First-principles data

Within r2SCAN, ZnRu2V in P4/mmm, tetragonal (uniaxial [110] strain of -1.5%, laterally clamped) is found to have a density of states within about 0.2 eV of the Fermi energy of 0.625 states/eV per atom, a mean carrier speed at the Fermi energy of 3.784 10⁵ m/s, a strain-induced change in total energy of 3.954 meV/atom and a uniaxial tensile stress (negative in compression) of -6.531 GPa.
Within MS-PBEl, pyrite-type GeN2 in Pa-3 is found to have a theoretical energy gap of 2.76 eV.
Sr2Lu2AgAuS6 in Amm2 was studied in r2SCAN, where its calculated density equals 6.327 g cm⁻³, its nearest-neighbor distance averaged over all atoms equals 2.600 Å, its a-axis lattice constant equals 10.18 Å, its unit cell dimension b equals 3.986 Å, its c equals 13.22 Å and its mean interatomic distance between gold and its 4 nearest neighbouring atoms equals 2.509 Å.
HfNb3C2N2 in P3m1 was studied in r2SCAN, where its calculated density equals 9.037 g cm⁻³, its nearest-neighbor distance averaged over all atoms equals 2.263 Å, its a-axis lattice constant equals 3.100 Å, its c equals 11.24 Å and its avg. NN distance at the Nb site (6 neighbors) equals 2.275 Å.
La3NOS2 in C2/m was studied in PBEsol, where its ε_s equals 18.3.
HgTe in F-43m (+2.4% biaxial strain in the (001) plane) was studied in SOGGA, where its strain-induced change in total energy equals 4.351 meV/atom and its half-trace of the in-plane stress tensor (compression negative) equals 0.862 GPa.
Within HISS+SOC, GaIn3P4 in P3m1, trigonal is found to have a theoretical minimum direct energy gap of 1.667 eV. As measured, In0.75Ga0.25P (P63mc) has a band gap of 1.6 eV (nanostructure, 10 K, photoluminescence assigned to band-to-band emission).
Within PBEsol+SOC, Sn2Cu2Ni in P-6m2, hexagonal is found to have a density of states within about 0.2 eV of the Fermi energy of 0.274 states/eV per atom.